DFT results

We ran revTPSS on a neutral S-on-Ni antisite in NiCo2S4 (space group I41/amd) (28-atom cell, from the pure elements) (remark: doubtful: it includes the strain energy of another functional's geometry) and found that its formation energy is 3.33 eV.
We ran GGA-PBEsol on a neutral Se-on-Cu antisite in stannite Cu2CdSnSe4 (space group I-42m) (32-atom cell, from the pure elements) and found that its formation energy is 1.50 eV.
When the indium aluminum phosphide In5Al3P8 (space group R3m, No. 160) is calculated with GGA-PBEsol, the lattice constant a is 4.046 Å and the lattice constant c is 79.40 Å.
We ran r²SCAN+rVV10 on the (001) surface of CrMnAlSb (space group P21) (9.9 Å film) and found that its calculated band gap is 0.00 eV.
We ran vdW-DF-cx on a bismuth atom occupying an antimony lattice site (5-fold site) in strontium copper antimonide SrCu2Sb2 (space group P4/nmm, No. 129) (25% Bi doping) and found that its density of states within about 0.4 eV of the Fermi level is 0.296 states/eV per atom.
Experimentally, HfTiO4 (Pbcn) has a density of 7.21 g/cm³. We ran GGA-PBEsol on the hafnium titanium oxide HfTiO4 (space group P21/m, No. 11) and found that its lattice constant a is 6.190 Å, its lattice constant b is 3.858 Å, its lattice constant c is 9.281 Å, its density is 4.353 g/cm³, its mean distance to the nearest neighbour is 1.882 Å and its β of the conventional cell is 91.42 °.
When As substituting for Te (next to 3 Ge and 3 Sn) in Sn2GeSeTe2 (space group P3m1) (1 in 8) is calculated with SevenNet-l3i5 (machine-learned potential), the substitution energy is 0.46 eV.
We ran GGA-PBEsol on the (001) surface of cubic SrSi2 (4.9 Å thick film) and found that its surface energy is 0.92 J/m2.
When a potassium atom occupying a barium lattice site in barium niobium titanium oxide Ba2NbTiO6 (space group P4/mmm, No. 123) (substitution level 1/6) is calculated with GGA-PBE (remark: doubtful), the density of states within about 0.4 eV of the Fermi level is 0.176 states/eV per atom.
When In3PAs2 (space group C2, No. 5) is calculated with LDA, the shear modulus (Hill average) is 29.94 GPa, the Young's modulus (Hill average) is 77.74 GPa, the Poisson's ratio (Hill average) is 0.298, the Vickers hardness (empirical estimate) is 4.521 GPa, the longitudinal speed of sound in a polycrystal is 4.342 km/s and the transverse speed of sound in a polycrystal is 2.328 km/s.
When bulk ZrO2 (monoclinic, P21/c) is measured, the smallest direct gap is 5.3 eV (electron energy loss spectroscopy). We ran LDA on the (110) surface of anatase-type ZrO2 (space group I41/amd, No. 141) (7.0 Å thick film) and found that its calculated smallest direct gap is 3.276 eV.
Experimentally, Ti2O3 (R-3c) has a volume of 10.44 Å³/atom (diffraction). When Th2S3-type Ti2O3 (space group Pnma, No. 62) is calculated with SevenNet-l3i5 (machine-learned potential), the volume is 9.2 Å³/atom.
When a (110)-cut slab of lead selenide PbSe (≈15 Å thick, Pb → Sn substitution at the outermost Pb sites) is calculated with LDA, the mean distance to the nearest neighbour is 2.908 Å, the height between the outermost atoms is 12.71 Å and the distance from a replaced site to the nearest atom of the rest of the film is 2.812 Å.
We ran GGA-PBE on the magnesium manganese aluminum arsenide MgMn6Al3As3 (space group P-6m2, No. 187) and found that its density of states within about 0.4 eV of the Fermi level is 0.662 states/eV per atom, its spin polarisation near the Fermi level is -8.81 % and its largest spin moment on one atom is 2.174 μB.
When the (10-10) surface of Zr2CN (space group R-3m, No. 166) (5.6 Å thick film) is calculated with GGA-PBE, the calculated band gap is 0.00 eV.
We ran GGA-PBEsol on a neutral molybdenum antisite on the tungsten site in tungsten molybdenum silicide WMoSi4 (space group C2/m, No. 12) (36-atom supercell) and found that its mean outward shift of the defect site's first shell of neighbours is -0.003 Å and its largest shift of a host atom is 0.005 Å.
We ran GGA-PBEsol on a neutral titanium monovacancy in titanium tungsten nitride TiWN (space group P3m1, No. 156) (27-atom supercell) and found that its mean outward shift of the defect site's first shell of neighbours is 0.015 Å and its largest shift of a host atom is 0.049 Å.
We ran PET-MAD-S 1.6 (machine-learned potential) on the (100) surface of orthorhombic LaGaO3 (space group Pnma) (8.3 Å film) and found that its surface energy is 1.34 J/m2.
We ran GGA-PBEsol on the (100) surface of HfNF (space group Pmn21, No. 31) (5.0 Å thick film) (remark: doubtful: it includes the strain energy of another functional's geometry) and found that its surface energy is 1.96 J/m2.
When MgCd4HgSe3S3 (space group Cm, No. 8) is calculated with SevenNet-0 (machine-learned potential), the volume is 27.7 Å³/atom.
When the (110) surface of CsTlClI (space group P4mm, No. 99) (13.7 Å thick film) is calculated with WC, the electron affinity is 1.97 eV.
We ran GGA-PBEsol on the (001) surface of AuCu2Sn intermetallic (space group Cmcm, No. 63) (6.6 Å thick film) and found that its surface energy is 0.99 J/m2.
We ran r²SCAN on substitutional lithium in a sheet of C (1.39% Li doping) (remark: doubtful: the moment doesn't fit the electron count, so bands are partly filled on this k-mesh) and found that its net spin moment of the cell is 2 μB and its largest spin moment on one atom is 0.239 μB.
When B substituting for C (site 2 of 6) in NbW2Mo3C6 (space group P3m1) (5.56% B) is calculated with GGA-PBE, the density of states within about 0.4 eV of the Fermi level is 0.338 states/eV per atom.